Zr₃ZnN (space group Cmcm) was studied in DFT-HSE06, where its calculated band gap E_g equals 0.00 eV.

Within DFT-HSE06, Mg₃Hg₁₂FeS₁₆ (space group I4̄3m) is found to have a calculated band gap E_g of 1.13 eV.

In experiments on LaOS (Cmce), the band gap is 2.56 eV (powder, diffuse reflectance). LaOS (space group Cmce) was studied in G0W0 with spin-orbit coupling, where its calculated band gap E_g equals 3.05 eV.

Ba₃GeO₅ (space group P4/ncc) was studied in DFT-r2SCAN, where its calculated band gap E_g equals 3.78 eV.